Experimentally, BaS (Fm-3m) has a highest zone-centre phonon of 150 cm⁻¹ (infrared reflection TO mode). At the DFT (PBEsol) level, BaS in R3m (remark: without LO-TO splitting) shows a highest phonon wavenumber at q = 0 (without LO–TO splitting) of 240 cm-1.
At the PET-OMat-S (machine-learned potential) level, orthorhombic Ba-Sr-Pd-Ag compound BaSrPdAg in Amm2 (+2% biaxial strain in the (001) plane) (remark: without LO-TO splitting) shows a highest phonon wavenumber at q = 0 (without LO–TO splitting) of 117 cm-1.
According to DFT (PBEsol), tetragonal Ta-Nb-W compound Ta$_{3}$NbW$_{2}$ in P4/mmm (remark: without LO-TO splitting) has a highest phonon wavenumber at q = 0 (without LO–TO splitting) of 211 cm-1.
At the PET-OMat-S (machine-learned potential) level, rhombohedral HgMg$_{3}$S$_{2}$Te$_{2}$ in R3m (remark: without LO-TO splitting) shows a highest phonon wavenumber at q = 0 (without LO–TO splitting) of 351 cm-1.
According to HSE06 hybrid DFT, tetragonal Pd$_{5}$ZnSe (palladium zinc selenide) in P4/mmm (remark: without LO-TO splitting) has a highest phonon wavenumber at q = 0 (without LO–TO splitting) of 223 cm-1.
According to PET-MAD-S 1.6 (machine-learned potential), monoclinic Hf-Nb-Pd compound Hf$_{3}$NbPd$_{8}$ in C2/m (on the lattice of NbV3Pd8) (remark: without LO-TO splitting) has a highest phonon wavenumber at q = 0 (without LO–TO splitting) of 280 cm-1.
At the EAM (force field) level, rhombohedral W-Ag compound WAg$_{5}$ in R32 (remark: without LO-TO splitting) shows a highest phonon wavenumber at q = 0 (without LO–TO splitting) of 173 cm-1.
According to DFT (PBEsol), rhombohedral CdMn$_{2}$SnO$_{6}$ (cadmium manganese tin oxide) in R3 (remark: without LO-TO splitting) has a highest phonon wavenumber at q = 0 (without LO–TO splitting) of 566 cm-1.
At the HSE06 hybrid DFT level, rhombohedral LaScSe$_{2}$ (lanthanum scandium selenide) in R3m (remark: without LO-TO splitting) shows a highest phonon wavenumber at q = 0 (without LO–TO splitting) of 240 cm-1.
According to DFT (PBEsol), Na2HgSnS3Te in Cm (on the lattice of Ag2HgSnS3Te) (remark: without LO-TO splitting) has a highest phonon wavenumber at q = 0 (without LO–TO splitting) of 362 cm-1.
At the HSE06 hybrid DFT level, PdNi2AgSn2 in Cmmm (remark: without LO-TO splitting) shows a highest phonon wavenumber at q = 0 (without LO–TO splitting) of 246 cm-1.
According to PET-OMAD-S (machine-learned potential), rhombohedral Al$_{5}$GaN$_{5}$P in R3 (remark: without LO-TO splitting) has a highest phonon wavenumber at q = 0 (without LO–TO splitting) of 699 cm-1.